Computed values

B20 NiSi (P213); DFT-PBE; volume 11.5 Å³ per atom [lab value: NiSi (Pnma): volume = 12.09 Å³/atom (diffraction)]